GeSi₅ (No. 119) (under biaxial strain of -1% in the (110) plane) was studied in r2SCANh, where its calculated E_gap equals 1.07 eV.
YScTa₂O₈ (No. 3) was studied in SevenNet-l3i5+D3(BJ) (machine-learned potential), where its heat of formation equals -3.25 eV/atom.
famatinite Ga₀.₇₅Al₀.₂₅As ([100] axis strained uniaxially by +3%) was studied in GFN1-xTB (tight binding), where its atomic volume equals 23.7 A^3/atom.
TiNbO₄ (No. 119) was studied in CHGNet 0.3.0 (machine-learned potential), where its atomic volume equals 12.6 A^3/atom.
Within GGA-PBEsol, YCr₂B₆ (No. 71) is found to have a density of states N(E) averaged over approximately E_F ± 0.2 eV of 0.422 states/eV per atom.
B5AlN6 (R3) (-1% uniaxial strain along [0001]) was studied in GGA-PBE, where its E_strain equals 1.486 meV per atom and its axial stress under uniaxial loading (tensile positive) equals -6.811 GPa.
Within PET-OMat-S (machine-learned potential), ordered AlP₀.₅Sb₀.₅ (No. 160) is found to have a heat of formation of -0.30 eV/atom.
ordered Mg₀.₅Zn₀.₅O (No. 123) ((001) in-plane biaxial strain of +3%, no out-of-plane cell relaxation) was studied in GGA-PBE, where its lowest optical-branch frequency at the BZ center (negative for an imaginary mode) equals 137.3 cm-1 and its average electronic part of the relative permittivity equals 4.513.
A 2D sheet of ZnCl₂ (+1% in-plane biaxial strain) was studied in HSE06@PBE, where its calculated minimum direct band gap equals 5.907 eV.
GeBiSbTe₄ (No. 160) was studied in rev-vdW-DF2, where its a-axis lattice constant equals 4.314 Å, its lattice parameter c equals 41.57 Å, its ρ equals 6.795 g/cm³, its average nearest-neighbor distance equals 3.010 Å, its minimum first-shell distance around Sb equals 3.033 Å and its first-shell Sb bond distance (max.) equals 3.163 Å.
Within r²SCAN, In₃Al₃N₅P (No. 156) (cell parameters taken from Ga₃Al₃N₅P) is found to have a density of states N(E) averaged over approximately E_F ± 0.4 eV of 0.081 states/eV per atom.
Within DFT-LDA, γ-Ni ([001] axis strained uniaxially by +1.6%) is found to have a density of states N(E) averaged over approximately E_F ± 0.2 eV of 1.698 states/eV per atom, an average v_F of 2.788 10⁵ m/s, a spin polarization around the Fermi energy of -78.95 % and a largest local spin magnetic moment μ_spin of 0.640 Bohr magnetons. Experiment gives unstrained Ni (fcc, Fm-3m) an ordered moment of 0.6 μB (for Ni, 0 K, neutron diffraction).
Within vdW-DF-cx, ordered W₀.₅Mo₀.₅Se₀.₅Te₁.₅ (No. 156) (remark: doubtful: it includes the strain energy of another functional's geometry) is found to have a heat of formation of -0.19 eV/atom.
Within GGA-PBE, Ni₄Al₂BiSb (No. 6) is found to have a density of states N(E) averaged over approximately E_F ± 0.2 eV of 0.403 states/eV per atom.
ReMn₅Pt₂ (No. 38) ([001] axis strained uniaxially by -2.4%) was studied in MACE-MPA-0 (machine-learned potential), where its atomic volume equals 13.5 A^3/atom.
ordered NaBiS₁.₅Se₀.₅ (No. 44) ([010] axis strained uniaxially by -2.4%) was studied in HSE06@PBE, where its calculated minimum direct band gap equals 1.082 eV.
21R-SiC (R3m) was studied in revTPSS (remark: doubtful: it includes the strain energy of another functional's geometry), where its heat of formation equals 0.38 eV/atom. Experimentally, SiC (phase not stated) has a formation enthalpy of -65.3 kJ/mol (298 K).
Within GGA-PBE, Li₂CdSrH₆ (No. 123) is found to have a density of states N(E) averaged over approximately E_F ± 0.2 eV of 0.094 states/eV per atom.
FeNi9 (P-6m2) was studied in EAM (force field) (remark: without LO-TO splitting), where its highest Γ-point phonon frequency equals 305 cm-1.
Within GGA-PBEsol, Ba₂LaTaO₆ (No. 148) (remark: doubtful: it includes the strain energy of another functional's geometry) is found to have a heat of formation of -3.16 eV/atom.
Ge₂Ti₂Te₅ (No. 164) ([112̄0] axis strained uniaxially by +2%) was studied in r2SCAN+rVV10, where its density of states N(E) averaged over approximately E_F ± 0.2 eV equals 0.739 states/eV per atom.
MgZnSSe (P3m1) was studied in CHGNet 0.3.0+D3(BJ) (machine-learned potential), where its modulus of rigidity (Hill average) equals 10.28 GPa, its E_VRH equals 29.07 GPa, its C11 equals 73.18 GPa, its C12 equals 50.52 GPa, its C13 equals 44.15 GPa and its C33 equals 84.77 GPa.
KY₂CuS₄ (No. 63) ((001) in-plane biaxial strain of +1%, no out-of-plane cell relaxation) was studied in GGA-PBEsol, where its average nearest-neighbor distance equals 2.564 Å, its minimum first-shell distance around K equals 3.098 Å and its first-shell K bond distance (max.) equals 3.223 Å.
MgAl2SiO6 (P-6m2) was studied in MACE-MPA-0+D3(BJ) (machine-learned potential) (remark: without LO-TO splitting), where its highest Γ-point phonon frequency equals 963 cm-1.
wurtzite InP (P63mc) was studied in GW (G0W0 from PBE), where its calculated minimum direct band gap equals 1.268 eV. In the lab, InP (P63mc) shows a band gap of 1.42 eV (nanostructure, 300 K, photoluminescence).
Within revPBE, HfNb3N4 (Cm) is found to have a density of states N(E) averaged over approximately E_F ± 0.4 eV of 0.318 states/eV per atom.
Within DFT-LDA, delta-HfN is found to have an atomic volume of 11.0 A^3/atom. In the lab, it shows a volume of 11.53 Å³/atom (diffraction).
SbNbSe₄ (No. 65) was studied in GGA-PBE, where its density of states N(E) averaged over approximately E_F ± 0.2 eV equals 0.395 states/eV per atom.
Within r²SCAN, Cr₂MoCN₂ (No. 38) is found to have a Fermi-level density of states of 0.566 states/eV per atom.
NbOS (No. 65) was studied in GGA-PBE, where its a-axis lattice constant equals 6.789 Å, its unit-cell parameter b equals 8.625 Å, its lattice parameter c equals 3.205 Å, its ρ equals 4.989 g/cm³, its average nearest-neighbor distance equals 2.191 Å and its minimum first-shell distance around O equals 2.052 Å.
Within r²SCAN, Li2TaNbO6 (C2) (-2.25% biaxial strain in the (001) plane) is found to have an atomic volume of 11.4 A^3/atom.
orthorhombic Ca₂Ge was studied in HSE06@PBE, where its calculated E_gap equals 0.82 eV.